Computed values

Q: What does HSE06 give for Bi2CoFeO6 (space group P4mm)?
A: The theoretical smallest valence-to-conduction band separation at the same k-point is 3.17 eV and the density is 7.88 g/cm^3.

Q: What does the RPA on the volume (on PBEsol's orbitals) give for Fr₂Rb₂OBr₂ (space group I4/mmm)?
A: The RPA equilibrium volume is 39.07 Å³ per atom.

Task: estimate the r2SCAN result for Mn4CoGe4 (space group Pmm2).
Answer: magnetization M 1.51 μB per atom

Task: estimate the r²SCAN+U result for Mn2FeNbO6 (space group R3).
Answer: theoretical smallest valence-to-conduction band separation at the same k-point 1.99 eV

Task: estimate the r²SCAN+U result for dolomite-type TmCr(BO₃)₂.
Answer: density 5.66 g/cm^3 and energy relative to competing phases 14 meV/atom

Q: What does r²SCAN+rVV10 give for LiAlCl₄ (space group P2₁/c)?
A: The theoretical smallest valence-to-conduction band separation at the same k-point is 6.37 eV.

Experiment gives BaNb2O6 (C2221) a band gap of 3.84 eV (powder, diffuse reflectance).
Q: What does HSE06 give for BaNb₂O₆ (space group P6₃/mcm)?
A: The theoretical smallest valence-to-conduction band separation at the same k-point is 5.26 eV.

Task: estimate the r²SCAN+rVV10 result for K5AuSb2 (space group R-3m).
Answer: magnetization M 0.00 μB per atom

Task: estimate the G0W0 with the Bethe-Salpeter equation (from r²SCAN) result for cubic Rb₂Se.
Answer: lowest G₀W₀-BSE excitation energy at Q = 0 3.44 eV and theoretical electron–hole binding energy counted in the optical gap E_opt 0.56 eV

Task: estimate the r²SCAN+rVV10 result for Ca(HSO₄)₂·2H₂O (space group P1̄).
Answer: ΔHf -1.55 eV atom⁻¹

Experiment gives MnF2 (P42/mnm) a density of 3.98 g/cm³ (given as specific gravity).
Task: estimate the r²SCAN+U+rVV10 result for rutile MnF2 (space group P42/mnm).
Answer: density 3.94 g/cm^3

Task: estimate the DD-r²SCANH with spin-orbit coupling result for LuBiO₃ (space group R3c).
Answer: DD-r²SCANH Eg(min. direct) − Eg(fundamental) 0.14 eV

Q: What does r²SCAN+D4 give for CuScS₂ (space group P3m1)?
A: The magnetization M is 0.00 μB per atom.

Task: estimate the r2SCAN result for V2Be3Ge (space group P63/mmc).
Answer: incompressibility 176 GPa

Task: estimate the HSE06 result for BeF₂ (space group I2₁3).
Answer: theoretical smallest valence-to-conduction band separation at the same k-point 10.59 eV

Task: estimate the r²SCAN+rVV10 with independent particles and HSE06's gap result for CsOsTeO₆ (space group P4₁22) (gap: HSE06, wavelength: 589, thickness: 500).
Answer: spread of the absorption onset energy E_onset between polarisations 0.03 eV, α(589 nm) 5.85 per μm, theoretical maximum solar cell efficiency for a film 500 nm thick 23.6 % and high-frequency dielectric constant ε∞ in the independent-particle approximation 5.61